DFT results

1. BaMg10Au2 [Fmmm]: r²SCAN bulk modulus 42 GPa
2. MgMnSnO4 [Imma]: r2SCAN+U bulk modulus 145 GPa
3. stannite copper cobalt tin selenide: r²SCAN bulk modulus 65 GPa; vs lab value: bulk modulus = 51.2 GPa (stannite, ceramic, 300 K, ultrasonic)
4. CaU(PO4)2 [Pnma]: r2SCAN+U bulk modulus 127 GPa
5. Sn4P3 (tetratin triphosphide) [R-3m]: r²SCAN bulk modulus 54 GPa
6. half-Heusler ZrNiGe: r²SCAN bulk modulus 150 GPa
7. PtScTaO6 [P4_2nm]: r²SCAN bulk modulus 228 GPa
8. Ba3Ga2Si2 [Immm]: r²SCAN bulk modulus 38 GPa
9. ScIr4Ga3 [P4/mmm]: r²SCAN bulk modulus 224 GPa
10. Rb4P2Se9 [C2/c]: r2SCAN+rVV10 bulk modulus 16 GPa
11. Sc2CoZn3 [R-3m]: r²SCAN bulk modulus 100 GPa
12. Y3Cu2Ga [P4/mmm]: r²SCAN bulk modulus 73 GPa
13. Ba4Cu2Sc2O9 [Fmmm]: r²SCAN bulk modulus 103 GPa
14. Sc3Hf2Zr3 [Immm]: r²SCAN bulk modulus 78 GPa
15. BiSbF8 [P2_1/m]: r2SCAN+rVV10 bulk modulus 38 GPa
16. La6RuZn5 [Immm]: r²SCAN bulk modulus 55 GPa
17. Ti5MoSn2 [I4/mmm]: r²SCAN bulk modulus 130 GPa
18. Ni2Co(PO4)2 [P2_1]: r2SCAN+U bulk modulus 109 GPa
19. α-hafnium tungstate: r²SCAN bulk modulus 103 GPa; vs lab value: bulk modulus = 69 GPa (α, 298 K)
20. Co2P [Pm]: r²SCAN bulk modulus 223 GPa
21. La6GeSe2S3 [C2/m]: r2SCAN+rVV10 bulk modulus 77 GPa
22. Mn2Zn5Ga [Pbam]: r²SCAN bulk modulus 93 GPa
23. Gd5Ru2 [C2/c]: r²SCAN bulk modulus 59 GPa
24. Pd4CuGaP [P4/mmm]: r²SCAN bulk modulus 174 GPa
25. CrRh2Se4 [C2/m]: r²SCAN bulk modulus 77 GPa
26. TiSb (titanium monoantimonide) [P2_13]: r²SCAN bulk modulus 111 GPa
27. K2WO4 [C2/m]: r²SCAN bulk modulus 33 GPa
28. C9H10Cl2CuN2 [P-1]: r2SCAN+rVV10 bulk modulus 13 GPa
29. GeIrS3 [P2_1/m]: r2SCAN+rVV10 bulk modulus 51 GPa
30. La5Pt2Ge5 [C2/m]: r²SCAN bulk modulus 72 GPa
31. C22H20Ag2F6N4O6S2 [P-1]: r2SCAN+rVV10 bulk modulus 17 GPa
32. Sr2RuN2 [I4/mmm]: r²SCAN bulk modulus 73 GPa